Task: estimate the DFT (PBEsol) result for Nb [Im-3m] (+1% biaxial strain in the (001) plane).
Answer: crystallographic density Dx 8.743 g/cm3, average nearest-neighbor distance ⟨dNN⟩ 2.841 Å, distance from niobium to the closest atom in its first coordination shell 2.841 Å, distance from Nb to its farthest first-shell neighbor 2.841 Å and out-of-plane strain ε⊥ for the (001) orientation -1.103 %
Experimentally, unstrained Nb (cubic, Im-3m) has a density of 8.57 g/cm³ (298 K).

Task: estimate the DFT (PBEsol) result for KMnSb [P4/nmm, tetragonal].
Answer: crystallographic density Dx 4.374 g/cm3, average nearest-neighbor distance ⟨dNN⟩ 2.951 Å, unit cell dimension a 4.488 Å, cell length c 8.134 Å and mean distance d_avg of the 18 nearest atoms from the K site 3.909 Å
As measured, KMnSb (P4/nmm) has a = 4.629 Å (powder, 11 K, neutron diffraction).

Task: estimate the DFT (PBE) result for HfZrVN3 [P-3m1, trigonal] (P-3m1 ordering, 0% unlike pairs).
Answer: crystallographic density Dx 9.213 g/cm3, average nearest-neighbor distance ⟨dNN⟩ 2.193 Å, unit cell dimension a 3.163 Å and cell length c 15.09 Å

Task: estimate the DFT (PBEsol) result for PbSi2C2Sn [P3m1].
Answer: crystallographic density Dx 6.478 g/cm3, average nearest-neighbor distance ⟨dNN⟩ 2.098 Å, unit cell dimension a 3.246 Å, cell length c 11.40 Å and mean distance d_avg of the 3 nearest atoms from the Pb site 3.172 Å

Q: What does DFT (PBEsol) give for Pb2NbSnO6 [P4/mmm]?
A: The crystallographic density Dx is 8.914 g/cm3, the average nearest-neighbor distance ⟨dNN⟩ is 2.179 Å, the unit cell dimension a is 4.069 Å, the cell length c is 8.123 Å and the mean distance d_avg of the 6 nearest atoms from the Nb site is 2.013 Å.

Task: estimate the DFT (PBE) result for CsCoCl3 [P6_3/mmc, hexagonal].
Answer: crystallographic density Dx 3.522 g/cm3, average nearest-neighbor distance ⟨dNN⟩ 2.690 Å, unit cell dimension a 7.393 Å, cell length c 5.940 Å and mean distance d_avg of the 6 nearest atoms from the Co site 2.437 Å
In the lab, CsCoCl3 (P63/mmc) shows a = 7.19, c = 6.03 Å (hexagonal, CsNiCl3 type).

Q: What does r2SCAN meta-GGA give for CsCl-type KCl?
A: The crystallographic density Dx is 2.314 g/cm3, the average nearest-neighbor distance ⟨dNN⟩ is 3.263 Å, the unit cell dimension a is 3.768 Å and the mean distance d_avg of the 8 nearest atoms from the K site is 3.263 Å.
Experiment gives KCl (cubic, Fm-3m) a density of 1.984 g/cm³ (specific gravity).

Q: What does DFT (PBEsol) give for ThFe2 [Fd-3m, cubic]?
A: The crystallographic density Dx is 12.02 g/cm3, the average nearest-neighbor distance ⟨dNN⟩ is 2.708 Å, the unit cell dimension a is 7.243 Å and the mean distance d_avg of the 6 nearest atoms from the Fe site is 2.561 Å.

Task: estimate the DFT (PBEsol) result for ZrSiCSn [Pmm2, orthorhombic].
Answer: crystallographic density Dx 5.740 g/cm3, average nearest-neighbor distance ⟨dNN⟩ 2.173 Å, unit cell dimension a 3.036 Å, length of lattice vector b 3.207 Å, cell length c 7.427 Å and mean distance d_avg of the 4 nearest atoms from the Zr site 2.905 Å

Task: estimate the DFT (PBE) result for B2AsSb [R3m, rhombohedral].
Answer: crystallographic density Dx 5.591 g/cm3, average nearest-neighbor distance ⟨dNN⟩ 2.134 Å, unit cell dimension a 3.577 Å, cell length c 17.55 Å and mean distance d_avg of the 4 nearest atoms from the B site 2.193 Å

Task: estimate the DFT (PBEsol) result for LaAsIn2O6 [P-3m1].
Answer: crystallographic density Dx 6.230 g/cm3, average nearest-neighbor distance ⟨dNN⟩ 2.159 Å, unit cell dimension a 3.674 Å, cell length c 12.30 Å and mean distance d_avg of the 6 nearest atoms from the As site 2.280 Å

Task: estimate the r2SCAN meta-GGA result for double perovskite Ba2NiWO6.
Answer: crystallographic density Dx 7.728 g/cm3, average nearest-neighbor distance ⟨dNN⟩ 2.137 Å, unit cell dimension a 8.078 Å and mean distance d_avg of the 12 nearest atoms from the Ba site 2.857 Å
When Ba2NiWO6 (Fm-3m) is measured, a = 8.067 Å (powder XRD).

Q: What does PBE+D3(BJ) give for SnCuO2 [P4mm, tetragonal] (remark: doubtful)?
A: The crystallographic density Dx is 5.723 g/cm3 and the cell length c is 4.225 Å.

Q: What does DFT (PBEsol) give for CdSnS2 [P4/mmm, tetragonal]?
A: The crystallographic density Dx is 5.682 g/cm3, the average nearest-neighbor distance ⟨dNN⟩ is 2.779 Å, the unit cell dimension a is 3.940 Å, the cell length c is 5.559 Å and the mean distance d_avg of the 6 nearest atoms from the Cd site is 2.784 Å.

Q: What does DFT (PBEsol) give for MgZn3O4 [Cm, monoclinic] (Cm ordering, 46% unlike pairs)?
A: The crystallographic density Dx is 4.980 g/cm3, the average nearest-neighbor distance ⟨dNN⟩ is 1.969 Å, the unit cell dimension a is 10.40 Å, the length of lattice vector b is 6.490 Å, the cell length c is 7.648 Å and the lattice parameter β (conventional cell) is 132.7 degrees.

Q: What does DFT (PBE) give for NaLaRu2O6 [Fm-3m]?
A: The crystallographic density Dx is 6.327 g/cm3, the average nearest-neighbor distance ⟨dNN⟩ is 2.124 Å, the unit cell dimension a is 7.846 Å and the mean distance d_avg of the 12 nearest atoms from the Na site is 2.774 Å.